| formula | space group | case | theory | remark | result | lab value |
|---|---|---|---|---|---|---|
| AlHf₂ | P6₃/mmc | - | revTPSS | - | E_form -0.28 eV/atom | - |
| BaSiSe3 | C2/m | (001) surface, 10.7 Å film | HSE | - | ionization potential 5.57 eV | - |
| SrIrZn2 | P63/mmc | Li substituting for Zn, 1 in 16 | r²SCAN | - | D(E) averaged from about 0.4 eV below to about 0.4 eV above E_F 0.492 states/eV per atom | - |
| NpRh2Ge2 | I4/mmm | - | GGA-PBEsol | - | net magnetization 0.83 μ_B/atom | - |
| Pb3SnS3Se | Cm | neutral Se-on-Sn antisite (next to 3 S and 3 Se), 48-atom cell | HSE | - | calculated largest energy gap near the Fermi level 0.377 eV; calculated occupied-unoccupied gap 0.000 eV | - |
| Co2Ni3 | I4/mmm | (001) surface, 17.5 Å film | PET-OMat-S (machine-learned potential) | - | surface formation energy 2.31 J/m^2 | - |
| Sn₂Ti₆O | Fm-3m | - | PBEsol+DMFT | - | largest local d moment surviving at long times in the paramagnet 0.340 μ_B; max. instantaneous d moment 1.684 μ_B | - |
| Mn₃GaN (manganese gallium nitride) | Pm-3m | In at the Ga position (In_Ga), 1/7 substitution | r²SCAN | - | D(E) averaged from about 0.4 eV below to about 0.4 eV above E_F 0.724 states/eV per atom; spin polarization around the Fermi energy -37.92 %; total spin magnetic moment of the cell 59.06 μ_B; largest on-site spin moment 2.902 μ_B | - |
| InCuCo | Cmcm | Au at the Co position (Au_Co), 1/8 substitution | GGA-PBEsol | - | D(E) averaged from about 0.4 eV below to about 0.4 eV above E_F 0.716 states/eV per atom; spin polarization around the Fermi energy -5.56 %; total spin magnetic moment of the cell 1.171 μ_B; largest on-site spin moment 1.391 μ_B | - |
| WTi₃ (001) surface | Cmcm | slab thickness = 6.6 Å | EAM (force field) | - | surface formation energy 1.61 J/m^2 | - |
| Zr₄HfSe₇Te₃ | P3m1 | - | HSE06+D3(BJ) | - | D(E) averaged from about 0.4 eV below to about 0.4 eV above E_F 0.153 states/eV per atom | - |
| Sn₄AuPd₂ (10-11) surface | R-3m | slab thickness = 11.2 Å | r2SCAN+SOC | doubtful: it includes the strain energy of another functional's geometry | surface formation energy 0.66 J/m^2 | - |
| Al₂Cs₂P₂O₉ | P-1 | neutral P vacancy (V_P), calculated in a cell of 45 atoms | LDA | - | total spin magnetic moment of the cell 1 μ_B; largest on-site spin moment 0.605 μ_B | - |
| Pb₅Se₄Te (100) surface | I4/mmm | slab thickness = 8.7 Å | GGA-PBEsol | - | EA 3.93 eV | - |
| AuPd₃Ca₂ | R-3m | - | r²SCAN | - | D(E) averaged from about 0.4 eV below to about 0.4 eV above E_F 0.402 states/eV per atom | - |
| ZnGa₂O₄ (zinc gallate) | Imma | neutral Zn vacancy (V_Zn), calculated in a cell of 28 atoms | r2SCAN+rVV10 | - | total spin magnetic moment of the cell 2 μ_B; largest on-site spin moment 0.247 μ_B | - |
| Pd6MnNiS8 | P2/m | - | MACE-MPA-0 (machine-learned potential) | - | polycrystalline shear wave velocity 2.263 km/s; Debye temperature from elastic constants 290.9 K | - |
| Lu₂SbPO₈ | P-42m | - | MACE-MPA-0 (machine-learned potential) | doubtful: the cell and its end members may not have kept one structure | mixing energy relative to LuPO₄ and LuSbO₄ in the P4/nbm structure 42.32 meV per atom | - |
| Rb3MnH5 | I4/mcm | neutral H vacancy (1-fold site), 36-atom cell | DD-RSH-CAM | not the ground state; doubtful: the run may have ended in a false, metastable or unconverged electronic or spin state | calculated largest energy gap near the Fermi level 2.258 eV; calculated occupied-unoccupied gap 2.258 eV; total spin magnetic moment of the cell 19 μ_B | - |
| Pt₄Sr₂Si₃ | C2 | neutral Pt-on-Si antisite defect (Pt_Si) (4-fold site), calculated in a cell of 36 atoms | r²SCAN | doubtful: the cells may differ in a second way, such as a distortion that only some of them made, so their differences needn't come from the stated change | largest host-atom relaxation distance 0.331 Å | - |
| delafossite cuprous aluminate | R-3m | As at the Al position (As_Al), 1/7 substitution | r2SCAN+rVV10 | - | calculated largest energy gap near the Fermi level 2.408 eV; calculated occupied-unoccupied gap 2.408 eV | - |
| RhTiP | P31m | As at the P position (As_P) (next to 6 Rh and 3 Ti), 1/9 substitution | PET-OMAD-S (machine-learned potential) | - | substitutional energy 1.08 eV | - |
| InCuSc (10-10) surface | P-62m | slab thickness = 6.3 Å | GGA-PBEsol | - | surface formation energy 1.63 J/m^2 | - |
| InTe (indium monotelluride) | R-3m | two-dimensional structure, 1 ML | HSE06+D3 | - | calculated minimum vertical band gap 2.124 eV; orientationally averaged effective hole mass (harmonic average) 3.181 m0 | InTe (P63/mmc): band gap = 1.8 eV (film, 2 layers, scanning tunnelling spectroscopy) |